r2SCAN+rVV10 predicts that Ga3SiCN3 [Pm] has a theoretical widest gap near the Fermi level of 3.044 eV and a theoretical gap between filled and empty levels of 3.044 eV.
DD-r2SCANH predicts that hexagonal SrCaNI [P-6m2, no. 187] has a theoretical widest gap near the Fermi level of 3.762 eV and a theoretical gap between filled and empty levels of 3.762 eV.
HSE06 gives a neutral K vacancy (site 2 of 2) in K2SrThS4 [P2/m] (48-atom cell) a theoretical widest gap near the Fermi level of 3.264 eV and a theoretical gap between filled and empty levels of 0.000 eV.
HSE06 gives rhombohedral ordered Cs1.5Li1.5As [R-3m, no. 166] a theoretical widest gap near the Fermi level of 1.778 eV and a theoretical gap between filled and empty levels of 1.778 eV.
DSH gives a S_O center (site 2 of 4) in monoclinic ScCu4In3O8 [P2/m, no. 10] (sublattice concentration 1/16) a theoretical widest gap near the Fermi level of 2.630 eV and a theoretical gap between filled and empty levels of 2.630 eV.
HSE06 predicts that trigonal CsMgTlCl6 [P312, no. 149] has a theoretical widest gap near the Fermi level of 3.763 eV and a theoretical gap between filled and empty levels of 3.763 eV.
Experiment gives undoped SbI3 (R-3) a band gap of 2.3 eV. HSE06@PBE predicts that Te substituting for I in rhombohedral SbI3 [R-3] (1 in 24) has a theoretical widest gap near the Fermi level of 1.894 eV, a net spin moment of the cell of 1 μB and a largest spin moment on one atom of 0.296 μB.
HSE06 predicts that an As_Te center (4-fold site) in monoclinic CsAlTe2 [C2, no. 5] (sublattice concentration 1/16) has a theoretical widest gap near the Fermi level of 1.602 eV, a theoretical gap between filled and empty levels of 1.302 eV, a net spin moment of the cell of 1 μB and a largest spin moment on one atom of 0.407 μB.
r2SCAN predicts that a V_O⁰ center in tetragonal CsRb2IrO4 [I-4m2, no. 119] (cell size N_atoms = 32) has a theoretical widest gap near the Fermi level of 0.391 eV and a theoretical gap between filled and empty levels of 0.000 eV.
In experiments on MgZn2O3 (alloy, P63mc), the band gap is 3.99 eV (film, optical transmission). HSE06 gives an Al_Zn center in tetragonal MgZn2O3 [I4/mmm, no. 139] (25% Al substitution) a theoretical widest gap near the Fermi level of 1.794 eV and a theoretical gap between filled and empty levels of 0.000 eV.
As measured, Rb2LiVO4 (Cmc21) has an optical gap of 3.8 eV (at an unstated temperature, by diffuse reflectance, on a polycrystalline sample). PBEsol gives a Vac_O⁰ center (site 3 of 3) in orthorhombic Rb2LiVO4 [Cmc21, no. 36] (cell size N_atoms = 32) a theoretical widest gap near the Fermi level of 2.610 eV and a theoretical gap between filled and empty levels of 1.307 eV.
HSE06 predicts that a neutral Hg-on-Te antisite (site 3 of 4) in Hg2ZnSTe2 [Cm] (36-atom cell) has a theoretical widest gap near the Fermi level of 0.265 eV and a theoretical gap between filled and empty levels of 0.254 eV.
HSE06 gives monoclinic MnSbS2Br [C2/m, no. 12] a theoretical widest gap near the Fermi level of 1.954 eV, a theoretical gap between filled and empty levels of 1.954 eV and a largest spin moment on one atom of 4.544 μB.
MN15 predicts that tetragonal Cd2ZnSeTe2 [I-4m2, no. 119] has a theoretical widest gap near the Fermi level of 2.342 eV and a theoretical gap between filled and empty levels of 2.342 eV.
r2SCAN gives Cd5ZnS6 [P31m] a theoretical widest gap near the Fermi level of 1.719 eV and a theoretical gap between filled and empty levels of 1.719 eV.
GW (G0W0 from r2SCAN) gives monoclinic WMo3Se7Te [Pm, no. 6] a theoretical widest gap near the Fermi level of 1.254 eV and a theoretical gap between filled and empty levels of 1.254 eV.
HSE06 gives a Ti_Zr center in cubic Ba2ZrPdO6 [Fm-3m, no. 225] (sublattice concentration 1/4) a theoretical widest gap near the Fermi level of 2.056 eV and a theoretical gap between filled and empty levels of 2.056 eV.
r2SCAN gives a Sb_Pb center (next to 6 Te) in triclinic Pb7S2Te5 [P-1, no. 2] (sublattice concentration 1/14) a theoretical widest gap near the Fermi level of 0.820 eV and a theoretical gap between filled and empty levels of 0.000 eV.
DD-r2SCANH gives a Se_Te center in rhombohedral Na2SiTeO6 [R3, no. 146] (sublattice concentration 1/4) a theoretical widest gap near the Fermi level of 7.247 eV and a theoretical gap between filled and empty levels of 7.247 eV.
r2SCANh gives tetragonal Cs2SCl4Br2 [I4/mmm, no. 139] a theoretical widest gap near the Fermi level of 2.571 eV and a theoretical gap between filled and empty levels of 2.571 eV.
As measured, ZrO2 (P42/nmc) has a band gap of 5.8 eV (tetragonal). PBE0 gives tetragonal ZrO2 a theoretical widest gap near the Fermi level of 6.492 eV and a theoretical gap between filled and empty levels of 6.492 eV.
HSE06 gives a neutral Ga vacancy in In2GaPAs2 [P1] (36-atom cell) a theoretical widest gap near the Fermi level of 0.791 eV and a theoretical gap between filled and empty levels of 0.000 eV.
ωB97X gives Zr substituting for Lu in Ba2Lu2O5 [P4/mmm] (1 in 8) (remark: doubtful) a theoretical widest gap near the Fermi level of 4.777 eV.
When undoped In2O3 (corundum type, R-3c) is measured, the band gap is 3.0 eV (approximate). HSE06 gives a Cu_In center in corundum-type In2O3 (sublattice concentration 1/12) a theoretical widest gap near the Fermi level of 2.487 eV, a theoretical gap between filled and empty levels of 2.487 eV, a net spin moment of the cell of 2 μB and a largest spin moment on one atom of 1.075 μB.
As measured, undoped GeS2 (amorphous) has an optical gap of 3.15 eV. HSE06 gives a Te_Ge center (site 2 of 2) in orthorhombic GeS2 [Fdd2, no. 43] (sublattice concentration 1/12) a theoretical widest gap near the Fermi level of 3.158 eV and a theoretical gap between filled and empty levels of 3.158 eV.
PBEsol predicts that a neutral Cd interstitial in AgCd3PS6 [Cc] (44-atom cell) (remark: doubtful) has a theoretical widest gap near the Fermi level of 0.507 eV.
LMBJ gives a Ta_Zr center in cubic LiZrPdAl [F-43m, no. 216] (sublattice concentration 1/8) a theoretical widest gap near the Fermi level of 0.868 eV and a theoretical gap between filled and empty levels of 0.000 eV.
DD-r2SCANH gives monoclinic BaMgSiS4 [P21/m, no. 11] a theoretical widest gap near the Fermi level of 4.398 eV and a theoretical gap between filled and empty levels of 4.398 eV.
When Ta2O5 (phase not stated) is measured, the band gap is 4.2 eV (300 K). vdW-DF3-opt1 predicts that orthorhombic Ta2O5 [Cmmm, no. 65] has a theoretical widest gap near the Fermi level of 2.166 eV and a theoretical gap between filled and empty levels of 2.166 eV.
HSE06 predicts that monoclinic Mn2Cl2BrI [Cm, no. 8] has a theoretical widest gap near the Fermi level of 3.342 eV, a theoretical gap between filled and empty levels of 3.342 eV and a largest spin moment on one atom of 4.627 μB.
RS-DDH gives Rb substituting for Cs in Cs2ZnS2 [Ibam] (1 in 12) a theoretical widest gap near the Fermi level of 4.414 eV and a theoretical gap between filled and empty levels of 4.414 eV.
r2SCAN gives a F_O center (5-fold site) in trigonal Rb2Sb2Al2O7 [P-3m1, no. 164] (sublattice concentration 1/14) a theoretical widest gap near the Fermi level of 1.773 eV and a theoretical gap between filled and empty levels of 0.983 eV.